DFT-LDA run on TlSe-type InGaSe2, -1.5% (100) biaxial strain finished: volume = 23.4 Å³/atom
DFT (PBEsol) run on Br3 Cs1 Pb1 [I4/mcm, No. 140] finished: volume = 39.2 Å³/atom [experiment: Br3 Cs1 Pb1 (Pnma): volume = 39.66 Å³/atom (293 K, diffraction)]
PET-OMat-S (machine-learned potential) run on N5 Ti8 [P-4m2, No. 115] finished: volume = 11.7 Å³/atom
EAM (force field) run on Mo1 W5 [Cmmm, No. 65] finished: volume = 15.8 Å³/atom
MACE-MPA-0 (machine-learned potential) run on Al3 Ga1 S6 [R3, No. 146], under uniaxial strain of +2.25% in the [0001] direction finished: volume = 18.1 Å³/atom
CHGNet 0.3.0 (machine-learned potential) run on Al3 Co1 Cu2 [Fmm2, No. 42], pressure: 2.5 GPa (remark: doubtful: it relaxed to a cell whose proportions differ from the given one's by over 8%) finished: volume = 13.4 Å³/atom
DFT (PBEsol) run on Hg1 K1 Mg1 Nd1 [F-43m, No. 216] finished: volume = 30.6 Å³/atom
PET-OMat-S (machine-learned potential) run on Ge1 Ni1 Pt3 Si3 [Pm, No. 6], pressure: 5 GPa finished: volume = 14.5 Å³/atom
SevenNet-0 (machine-learned potential) run on Co3 Ir1 Si8 [Cmmm, No. 65] finished: volume = 13.6 Å³/atom
DFT-LDA run on Cu1 O3 Pb1 Sr1 [Imm2, No. 44] finished: volume = 14.0 Å³/atom
DFT (PBEsol) run on Ge5 Pb1 [C2/m, No. 12] finished: volume = 25.7 Å³/atom
SevenNet-0 (machine-learned potential) run on Ba1 Pt5 [P6/mmm, No. 191], -1.5% (0001) biaxial strain finished: volume = 19.7 Å³/atom
AM05 run on Ba1 O6 Sr1 Ti2 [P4/mmm, No. 123] finished: volume = 12.2 Å³/atom
DFT (PBEsol) run on SnGe2 [P-3m1] finished: volume = 26.6 Å³/atom
DFT (PBE) run on C7 Ge1 [P-43m, No. 215], +1% (001) biaxial strain finished: volume = 7.4 Å³/atom
DFT-LDA run on InS [Pnnm], started as P21/c (remark: doubtful: it relaxed to a cell whose proportions differ from the given one's by over 8%) finished: volume = 22.0 Å³/atom [experiment: volume = 23.29 Å³/atom (diffraction)]
LAK run on α-Sn finished: volume = 38.1 Å³/atom [experiment: volume = 34.19 Å³/atom (diffraction)]
DFT (PBEsol) run on beta-Co, pressure: 20 GPa finished: volume = 9.8 Å³/atom [experiment: Co (Fm-3m) at ambient pressure: volume = 11.13 Å³/atom (291 K, diffraction)]
DFT (PBE) run on Bi2 O6 Sn1 Sr1 [R32, No. 155] finished: volume = 17.3 Å³/atom
DFT (PBE) run on Al3 Ni1 Ru1 [I4mm, No. 107] finished: volume = 13.4 Å³/atom
SevenNet-l3i5 (machine-learned potential) run on CaHf2O5 [Cmcm] finished: volume = 14.7 Å³/atom
PET-OMat-S (machine-learned potential) run on Ba2HgTeO6 [Fm-3m] finished: volume = 15.8 Å³/atom
DFT (PBE) run on zinc-blende GaSb [F-43m] finished: volume = 29.9 Å³/atom
optB88-vdW run on Ge1 Ti1 [F-43m, No. 216] finished: volume = 25.1 Å³/atom
DFT-LDA run on W2Cu3Co3 [Amm2] finished: volume = 11.5 Å³/atom
PBE+D3(BJ) run on Al1 In3 N1 Sb3 [Pmm2, No. 25] finished: volume = 28.0 Å³/atom
PET-OMat-S (machine-learned potential) run on cubic ZrO2, pressure: 9 GPa finished: volume = 10.8 Å³/atom [experiment: ZrO2 (Fm-3m) at ambient pressure: volume = 11.34 Å³/atom (diffraction)]
revTPSS run on As2 Be1 Ge1 [R3m, No. 160] finished: volume = 19.9 Å³/atom
DFT (PBEsol) run on As1 Li2 O12 Sb1 Sr6 [R-3, No. 148], +1.6% (11-20) biaxial strain finished: volume = 13.7 Å³/atom
DFT (PBE) run on defect chalcopyrite ZnGa2S4 [I-4, No. 82], -2% (001) biaxial strain finished: volume = 21.4 Å³/atom
DFT (PBE) run on hexagonal La2O3 [P-3m1], +1% uniaxial strain along [0001] finished: volume = 16.7 Å³/atom [experiment: unstrained La2O3 (Ia-3): volume = 18.62 Å³/atom (diffraction)]
DFT (PBEsol) run on Ca1 Cr1 O6 Y2 [R-3, No. 148], pressure: 8 GPa finished: volume = 11.7 Å³/atom